the titanium aluminum boride Ti$_2$AlB (P6$_3$/mmc) was studied in r2SCAN, where its elastic tensor component C$_{33}$ equals 235.7 GPa, its elastic tensor component C$_{44}$ equals 87.25 GPa, its isotropic Poisson ratio (VRH) equals 0.218, its polycrystalline longitudinal sound velocity equals 7.816 km/s, its transverse elastic wave velocity in the polycrystal equals 4.696 km/s and its θ$_D$ from elastic constants equals 626.6 K.
Within LDA, Ti2HfC3 (I4/mmm) is found to have an elastic tensor component C$_{33}$ of 581.3 GPa, an elastic tensor component C$_{44}$ of 170.6 GPa, an isotropic Poisson ratio (VRH) of 0.213, a polycrystalline longitudinal sound velocity of 8.034 km/s, a transverse elastic wave velocity in the polycrystal of 4.853 km/s and a θ$_D$ from elastic constants of 728.5 K.
Mo$_2$NbCN$_2$ (P-6m2) was studied in r2SCAN, where its elastic tensor component C$_{33}$ equals 839.9 GPa, its elastic tensor component C$_{44}$ equals 216.9 GPa, its isotropic Poisson ratio (VRH) equals 0.225, its polycrystalline longitudinal sound velocity equals 8.861 km/s, its transverse elastic wave velocity in the polycrystal equals 5.281 km/s and its θ$_D$ from elastic constants equals 797.4 K.
Within PBEsol, the Ta-Ru-Al compound Ta$_3$Ru$_2$Al (P4/mmm) is found to have an elastic tensor component C$_{33}$ of 263.8 GPa, an elastic tensor component C$_{44}$ of 86.15 GPa, a direction-averaged Drude plasma frequency of 3.988 eV, a bare in-plane plasma frequency ω$_p$,ab of 4.618 eV, a free-carrier plasma energy in the c direction of 2.252 eV and a mean ρ$_0$ × λ over crystal directions of 12.65 10⁻¹⁶ Ω m².
the zirconium iridium silicide ZrIrSi$_3$ (I4mm) was studied in PBE, where its elastic tensor component C$_{33}$ equals 264.0 GPa, its elastic tensor component C$_{44}$ equals 24.15 GPa, its isotropic Poisson ratio (VRH) equals 0.395, its polycrystalline longitudinal sound velocity equals 5.075 km/s, its transverse elastic wave velocity in the polycrystal equals 2.112 km/s and its θ$_D$ from elastic constants equals 280.9 K.
In the lab, Be (P63/mmc) shows a C33 of 336.4 GPa (hcp, single crystal, 298 K) and a C44 of 162.5 GPa (single crystal, 298 K, adiabatic). beryllium (Be) (P6$_3$/mmc) was studied in r2SCAN, where its elastic tensor component C$_{33}$ equals 394.2 GPa, its elastic tensor component C$_{44}$ equals 173.2 GPa, its direction-averaged Drude plasma frequency equals 5.830 eV, its bare in-plane plasma frequency ω$_p$,ab equals 6.261 eV, its free-carrier plasma energy in the c direction equals 4.854 eV and its mean ρ$_0$ × λ over crystal directions equals 19.58 10⁻¹⁶ Ω m².
the cadmium zinc selenide CdZnSe$_2$ (P3m1) was studied in PBEsol, where its elastic tensor component C$_{33}$ equals 104.5 GPa, its elastic tensor component C$_{44}$ equals 16.93 GPa, its isotropic Poisson ratio (VRH) equals 0.344, its polycrystalline longitudinal sound velocity equals 3.868 km/s, its transverse elastic wave velocity in the polycrystal equals 1.885 km/s and its θ$_D$ from elastic constants equals 215.0 K.
Experimentally, SiO2 (P3221) has a C33 of 105.9 GPa (α quartz, single crystal), a C44 of 57.9 GPa (α-quartz, 298 K, constant electric field), a longitudinal speed of sound of 5970 m/s (quartz, mean over crystal orientations), a transverse speed of sound of 4.09 km/s (295 K, Voigt-Reuss-Hill average of measured elastic constants) and a Debye temperature of 572 K (α, calorimetric, from low-temperature specific heat). Within PBEsol, alpha-quartz silicon dioxide is found to have an elastic tensor component C$_{33}$ of 93.27 GPa, an elastic tensor component C$_{44}$ of 53.51 GPa, a polycrystalline longitudinal sound velocity of 5.706 km/s, a transverse elastic wave velocity in the polycrystal of 3.899 km/s and a θ$_D$ from elastic constants of 540.5 K.
HfTaNb2N4 (P-6m2) was studied in PBEsol, where its elastic tensor component C$_{33}$ equals 653.4 GPa, its elastic tensor component C$_{44}$ equals 183.1 GPa, its isotropic Poisson ratio (VRH) equals 0.244, its polycrystalline longitudinal sound velocity equals 7.147 km/s, its transverse elastic wave velocity in the polycrystal equals 4.156 km/s and its θ$_D$ from elastic constants equals 624.0 K.
Within PBEsol, the barium palladium phosphide BaPd$_2$P$_2$ (I4/mmm) is found to have an elastic tensor component C$_{33}$ of 169.4 GPa, an elastic tensor component C$_{44}$ of 64.83 GPa, an isotropic Poisson ratio (VRH) of 0.296, a polycrystalline longitudinal sound velocity of 4.874 km/s, a transverse elastic wave velocity in the polycrystal of 2.625 km/s and a θ$_D$ from elastic constants of 331.0 K.
In the lab, Zn (P63/mmc) at ambient pressure shows a C33 of 61 GPa (single crystal, 298 K, adiabatic), a Poisson's ratio of 0.25 (298 K), a longitudinal speed of sound of 4.17 km/s (polycrystal, 293 K) and a Debye temperature of 327 K (compiled low-temperature limit). In the lab, Zn (hcp, P63/mmc) at ambient pressure shows a transverse speed of sound of 2353 m/s, or 2.353 km/s (polycrystal). In the lab, Zn (hexagonal, P63/mmc) at ambient pressure shows a C44 of 38 GPa (single crystal, 298 K, adiabatic). Within PBEsol, hexagonal close-packed zinc metal (external pressure of 12 GPa) is found to have an elastic tensor component C$_{33}$ of 133.3 GPa, an elastic tensor component C$_{44}$ of 51.01 GPa, an isotropic Poisson ratio (VRH) of 0.303, a polycrystalline longitudinal sound velocity of 5.127 km/s, a transverse elastic wave velocity in the polycrystal of 2.727 km/s and a θ$_D$ from elastic constants of 387.3 K.
CdCS$_3$ (R-3c) was studied in PBE, where its elastic tensor component C$_{33}$ equals 48.86 GPa, its elastic tensor component C$_{44}$ equals 11.82 GPa, its isotropic Poisson ratio (VRH) equals 0.347, its polycrystalline longitudinal sound velocity equals 4.377 km/s, its transverse elastic wave velocity in the polycrystal equals 2.119 km/s and its θ$_D$ from elastic constants equals 257.4 K.
the magnesium zinc selenide MgZnSe$_2$ (R-3m) was studied in PBEsol, where its elastic tensor component C$_{33}$ equals 132.8 GPa, its elastic tensor component C$_{44}$ equals 32.42 GPa, its isotropic Poisson ratio (VRH) equals 0.296, its polycrystalline longitudinal sound velocity equals 4.719 km/s, its transverse elastic wave velocity in the polycrystal equals 2.540 km/s and its θ$_D$ from elastic constants equals 314.7 K.
Within PBEsol, GaBP2 (P-4m2) is found to have an elastic tensor component C$_{33}$ of 228.1 GPa, an elastic tensor component C$_{44}$ of 100.3 GPa, an isotropic Poisson ratio (VRH) of 0.211, an estimated Vickers hardness (empirical correlation) of 12.65 GPa, a polycrystalline longitudinal sound velocity of 7.736 km/s and a transverse elastic wave velocity in the polycrystal of 4.681 km/s.
the potassium mercury oxide K$_2$HgO$_2$ (I4/mmm) was studied in PBEsol, where its elastic tensor component C$_{33}$ equals 100.7 GPa, its elastic tensor component C$_{44}$ equals 11.04 GPa, its isotropic Poisson ratio (VRH) equals 0.289, its polycrystalline longitudinal sound velocity equals 3.299 km/s, its transverse elastic wave velocity in the polycrystal equals 1.796 km/s and its θ$_D$ from elastic constants equals 215.7 K.
SrGaGeH (P3m1) was studied in PBEsol, where its elastic tensor component C$_{33}$ equals 65.42 GPa, its elastic tensor component C$_{44}$ equals 42.56 GPa, its isotropic Poisson ratio (VRH) equals 0.179, its polycrystalline longitudinal sound velocity equals 4.600 km/s, its transverse elastic wave velocity in the polycrystal equals 2.875 km/s and its θ$_D$ from elastic constants equals 356.4 K.
Within PBEsol, AlBP$_2$ (P-4m2) is found to have an elastic tensor component C$_{33}$ of 237.7 GPa, an elastic tensor component C$_{44}$ of 88.28 GPa, an isotropic Poisson ratio (VRH) of 0.234, an estimated Vickers hardness (empirical correlation) of 11.31 GPa, a polycrystalline longitudinal sound velocity of 9.032 km/s and a transverse elastic wave velocity in the polycrystal of 5.325 km/s.
Within r2SCAN, LaSi$_2$Ge$_2$ (P-3m1) is found to have an elastic tensor component C$_{33}$ of 117.8 GPa, an elastic tensor component C$_{44}$ of 61.89 GPa, a direction-averaged Drude plasma frequency of 5.419 eV, a bare in-plane plasma frequency ω$_p$,ab of 5.639 eV, a free-carrier plasma energy in the c direction of 4.951 eV and a mean ρ$_0$ × λ over crystal directions of 12.15 10⁻¹⁶ Ω m².
the cadmium zinc sulfide CdZnS$_2$ (P-4m2) ((001) in-plane biaxial strain of -2.4%) was studied in PBEsol, where its elastic tensor component C$_{33}$ equals 108.3 GPa, its elastic tensor component C$_{44}$ equals 32.91 GPa, its E(ε) − E(0) equals 6.113 meV atom⁻¹, its mean in-plane stress σ$_∥$ (positive = tensile) equals -1.766 GPa, its isotropic Poisson ratio (VRH) equals 0.359 and its polycrystalline longitudinal sound velocity equals 4.750 km/s.
Within PBEsol, the hafnium vanadium niobium nitride HfV$_2$NbN$_4$ (P-6m2) is found to have an elastic tensor component C$_{33}$ of 664.5 GPa, an elastic tensor component C$_{44}$ of 157.3 GPa, an isotropic Poisson ratio (VRH) of 0.255, a polycrystalline longitudinal sound velocity of 7.815 km/s, a transverse elastic wave velocity in the polycrystal of 4.481 km/s and a θ$_D$ from elastic constants of 696.1 K.
the Mo-Al compound Mo$_2$Al$_3$ (I4/mmm) was studied in PBEsol, where its elastic tensor component C$_{33}$ equals 256.2 GPa, its elastic tensor component C$_{44}$ equals 100.0 GPa, its direction-averaged Drude plasma frequency equals 4.349 eV, its bare in-plane plasma frequency ω$_p$,ab equals 4.533 eV, its free-carrier plasma energy in the c direction equals 3.955 eV and its mean ρ$_0$ × λ over crystal directions equals 12.13 10⁻¹⁶ Ω m².
Within PBEsol, the indium gallium aluminum arsenide InGa$_2$AlAs$_4$ (I-42m) is found to have an elastic tensor component C$_{33}$ of 101.3 GPa, an elastic tensor component C$_{44}$ of 47.72 GPa, an isotropic Poisson ratio (VRH) of 0.263, an estimated Vickers hardness (empirical correlation) of 5.596 GPa, a polycrystalline longitudinal sound velocity of 4.796 km/s and a transverse elastic wave velocity in the polycrystal of 2.718 km/s.
Within PBEsol, Ru$_4$GeSi$_3$ (R3) is found to have an elastic tensor component C$_{33}$ of 398.0 GPa, an elastic tensor component C$_{44}$ of 95.04 GPa, an isotropic Poisson ratio (VRH) of 0.297, a polycrystalline longitudinal sound velocity of 6.384 km/s, a transverse elastic wave velocity in the polycrystal of 3.430 km/s and a θ$_D$ from elastic constants of 482.4 K.
TaWGe4 (P4/mmm) was studied in r2SCAN, where its elastic tensor component C$_{33}$ equals 380.5 GPa, its elastic tensor component C$_{44}$ equals 172.9 GPa, its direction-averaged Drude plasma frequency equals 4.062 eV, its bare in-plane plasma frequency ω$_p$,ab equals 4.602 eV, its free-carrier plasma energy in the c direction equals 2.670 eV and its mean ρ$_0$ × λ over crystal directions equals 20.16 10⁻¹⁶ Ω m².